Computed values

Calculations on the (021) facet of PdV2O6 (C2/c) with r2SCAN meta-GGA yield an ionisation energy of 6.77 eV.

With DD-RSH-CAM, we obtain for PbMgI4 (P2/m) a bandgap calculated with the DD-RSH-CAM functional of 3.76 eV.

With r2SCAN meta-GGA, we obtain for TiMoAs2 (Pmc21) a bulk modulus B_0 of 143 GPa.

With r2SCAN meta-GGA, we obtain for the (0001) facet of Cu5Al (P-62m) a γ_surf of 1.52 J/m^2.

Calculations on In2Ga4O9 (C2/m) with r2SCAN meta-GGA yield an E_f of -2.00 eV/atom.

Calculations on ilmenite NaSbO3 with HSE06 hybrid DFT yield a calculated minimum direct band gap of 4.86 eV and a calculated band gap with SOC of 4.69 eV. In experiments on it, the band gap is 3.6 eV (ilmenite).

With r2SCANh, we obtain for Ag2ZnSiO4 (Pc) a calculated electronic band gap of 1.92 eV.

With r2SCAN+rVV10, we obtain for PbSn2Te3 (P-3m1) an average volume per atom of 32.5 Å³ per atom.

Calculations on TlLuTe2 (R-3m) with r2SCAN meta-GGA yield an average volume per atom of 33.8 Å³ per atom.

Calculations on Cu15CdGa4 (P4/mmm) with DFT (PBEsol) yield a calculated electronic band gap of 0.00 eV.

Calculations on Lu24Cu7MnO48 (P-1) with r2SCAN+U yield a crystal density of 9.28 g/cm^3 and an energy above the convex hull of competing phases of 44 meV atom⁻¹.

With DFT (PBEsol), we obtain for the (110) surface of Ta8W (I4/mmm) an E_vac − E_F of 4.84 eV.

With r2SCAN meta-GGA, we obtain for BaNi2Si (Pmmn) a crystal density of 5.94 g/cm^3, an energy above the convex hull of competing phases of -45 meV atom⁻¹, a cohesive energy E_c of 4.46 eV/atom and a D(E_F) of 0.41 per eV per atom.

Calculations on Fe2CoAl (P4/nmm) with r2SCAN meta-GGA yield a ⟨γ⟩_Wulff of 2.41 J/m^2, an equilibrium morphology flatness of 1.02, a crystal elongation from the Wulff construction of 1, an ECS sphericity of 0.97 and a formation energy of a 5-nanometer particle of -0.039 eV/atom.

Calculations on tetragonal double perovskite Ba2YTaO6 with HSE06 hybrid DFT yield a calculated minimum direct band gap of 5.08 eV and a calculated band gap with SOC of 5.02 eV. In experiments on Ba2YTaO6 (Fm-3m), the band gap is 4.6 eV (powder, diffuse reflectance).

With r2SCAN meta-GGA, we obtain for sodalite-type Ca4Al6O13 a depth of the hole polaron level of 2.07 eV and a self-trapping energy E_ST of a hole of 1.006 eV.